| crystal | space group | case | method | remark | result | measured |
|---|---|---|---|---|---|---|
| (100) BaPtAuBi2 surface | P2_1/m | 10.0 Å film | LDA | - | work function φ 3.58 eV | - |
| Cr2Pt6B | - | (111) thin film, about 14 Å thick (on the ordered crystal's own axes) | HSE06 | - | net magnetic moment μ 0.81 μ_B/atom | - |
| (010) MnPt2Zn8 surface | Immm | 7.0 Å film | HSE06 | not the ground state | work function φ 4.28 eV | - |
| Ta2Ru3Al | P4/mmm | - | r2SCAN | - | V/N 14.9 Å^3/atom | - |
| (010) cobalt phosphosulfide surface | Pmn2_1 | 4.4 Å film | PBEsol | - | surface energy σ 1.76 J/m² | - |
| Rb4GaI5 | I4 | (100) surface, 11.2 Å film | r2SCAN | - | electron affinity χ 1.48 eV | - |
| RbGdO2 | R-3m | - | PBEsol | - | V/N 17.3 Å^3/atom | volume = 17.79 Å³/atom (diffraction) |
| Sr4HfCoO8 | Cmmm | neutral O vacancy (next to 1 Hf), 28-atom cell | r2SCAN | - | greatest distance moved by any host atom 0.339 angstrom | - |